Computed values

compound, symmetry, case, expt., method, remark, result
MgHgS₂, No. 122, -, -, HSE12, -, computed maximum gap around the Fermi energy 2.591 eV; computed E_LUMO − E_HOMO 2.591 eV
CaMgSb, No. 139, -, -, HSE06 hybrid DFT, -, D(E) averaged from about 0.2 eV below to about 0.2 eV above EF 0.178 states/eV per atom
VCr, -, "(010) film, about 10 Å thick ({110} on the underlying cubic axes), with W for the outermost Cr", -, vdW-DF3-opt2, -, work function φ 5.3 eV
Mo₃VSe₇Te, No. 8, "I substituting for Se (I_Se) (site 3 of 5), 1 in every 28 substituted", -, r²SCAN+D3(BJ), -, substitution energy E_sub 0.5 eV
TlBiSSe, No. 160, "Pb substituting for Tl (PbTl), 1 in every 7 substituted", "undoped TlBiSSe (trigonal layered, hexagonal setting, S/Se disordered, R-3m): band gap 0.03 eV (2 K, infrared magneto-transmission)", LAK, -, computed maximum gap around the Fermi energy 0.969 eV; computed E_LUMO − E_HOMO 0.000 eV
MgZn₂Se₃, No. 119, "(100) surface plane, 8.1 Å thick", -, HSE06 hybrid DFT, -, conduction band minimum below the vacuum level 3.4 eV
Al₂O₃, No. 194, "(10-10) surface plane, 10.5 Å thick", Al2O3 (phase not stated): mean surface energy 0.905 J/m² (polycrystal), r²SCAN+D3(BJ), -, surface energy γ 1.9 J/m^2
CuCoCr₄S₈, No. 216, "neutral Cr vacancy (VCr), 28 atoms per supercell", -, r2SCAN meta-GGA, -, mean outward displacement of first-shell atoms from the defect site 0.083 Å; largest displacement magnitude among host-lattice atoms 0.108 Å
Ti₂Sn, No. 139, "neutral interstitial O atom (Oᵢ), 27 atoms per supercell", -, r²SCAN+D3(BJ), -, D(E) averaged from about 0.4 eV below to about 0.4 eV above EF 0.822 states/eV per atom
In4Ta4CO15, P1, -, -, GGA-PBEsol, -, computed E_LUMO − E_HOMO 0.723 eV
InGaPSb, P3m1, -, -, rSCAN, -, D(E) averaged from about 0.4 eV below to about 0.4 eV above EF 0.135 states/eV per atom
Nb₆Mo₅Mn, No. 71, -, -, HSE06 hybrid DFT, -, D(E) averaged from about 0.4 eV below to about 0.4 eV above EF 0.572 states/eV per atom
Cd₃SnSe₄, No. 121, "Li substituting for Sn (LiSn), 1 in every 4 substituted", -, vdW-DF, doubtful: it includes the strain energy of another functional's geometry, substitution energy E_sub -1.7 eV
Au₃CuSn₄, No. 164, "Bi substituting for Sn (BiSn) (site 1 of 4), 1 in every 24 substituted", -, r2SCAN meta-GGA, -, D(E) averaged from about 0.4 eV below to about 0.4 eV above EF 0.344 states/eV per atom
TiAl₂, No. 59, "(100) surface plane, 7.7 Å thick", -, GGA-PBEsol, -, computed band-gap energy 0.0 eV
Ag₂MnSiS₄, No. 121, -, -, HSE06 hybrid DFT, -, computed band-gap energy 2.4 eV